Calculated properties

Experiment gives PbSnO3 (Fd-3m) a band gap of 2.8 eV (powder, UV-vis diffuse reflectance). According to r²SCAN+rVV10, PbSnO3 (lead metastannate) in R-3c has a calculated widest gap near the Fermi level of 2.309 eV and a calculated gap between filled and empty levels of 2.309 eV. Experimentally, YInO3 (P63cm) has a band gap of 3.8 eV (powder, diffuse reflectance edge). At the HSEsol level, YInO3 (yttrium indium oxide) in P63cm shows a calculated widest gap near the Fermi level of 3.607 eV and a calculated gap between filled and empty levels of 3.607 eV. As measured, undoped Lu2SiO5 (C2/c) has an optical gap of 6.6 eV (8 K). According to N12-SX, the Sn(Si) defect in X1-LSO (1-in-4 replacement) has a calculated widest gap near the Fermi level of 4.463 eV and a calculated gap between filled and empty levels of 4.463 eV. In the lab, undoped SnS (alpha-SnS, orthorhombic Pnma) shows a band gap of 1.05 eV. According to hybrid DFT (HSE06), Pd substituting for Sn in α-SnS in Pnma (1 in 16) has a calculated widest gap near the Fermi level of 0.738 eV and a calculated gap between filled and empty levels of 0.738 eV. At the DFT (PBEsol) level, the V(Pb)⁰ defect (next to 2 Se and 4 Te) in Pb6SSe2Te3 in P1 (supercell size: 24 atoms) shows a calculated widest gap near the Fermi level of 0.537 eV and a calculated gap between filled and empty levels of 0.000 eV. At the r²SCAN+rVV10 level, the Bi(Te) defect (site 2 of 3) in WMo3Se5Te3 in Pm (1-in-6 replacement) shows a calculated widest gap near the Fermi level of 0.788 eV and a calculated gap between filled and empty levels of 0.000 eV. Measurements on HgS (F-43m) find an optical gap of 0.54 eV (film, absorption edge from transmission and reflection). According to DFT-LDA, the Zr(Hg) defect in β-mercury sulfide (25% Zr doping) has a calculated widest gap near the Fermi level of 0.725 eV and a calculated gap between filled and empty levels of 0.000 eV. At the r²SCAN0 level, the Se(S)⁰ defect (site 4 of 5) in CdZn5S5Se in Cm (supercell size: 36 atoms) shows a calculated widest gap near the Fermi level of 3.529 eV and a calculated gap between filled and empty levels of 3.529 eV. At the DSH level, a neutral K interstitial in K4CdBr6 in R-3c (44-atom cell) shows a calculated widest gap near the Fermi level of 3.788 eV, a calculated gap between filled and empty levels of 2.261 eV, a net spin moment of the cell of 1 μB and a largest spin moment on one atom of 0.363 μB. According to r²SCAN+rVV10, PbCdSn2S4 in Pm (remark: doubtful: the k-points may have missed a band edge, or a crossing of bands) has a calculated widest gap near the Fermi level of 0.326 eV and a calculated gap between filled and empty levels of 0.326 eV. In the lab, undoped Mg2SiO4 (forsterite, Pnma) shows an optical gap of 7.5 eV (single crystal, onset of absorption, possibly excitonic, band gap may be higher, optical transmission). According to DD-r²SCANH, the Sb(Si) defect in Mg2SiO4 (magnesium orthosilicate) in P-3m1 (1-in-6 replacement) (remark: doubtful) has a calculated widest gap near the Fermi level of 3.496 eV. According to DFT (PBEsol), BaCaBiBr in R-3m has a calculated widest gap near the Fermi level of 1.836 eV and a calculated gap between filled and empty levels of 1.836 eV.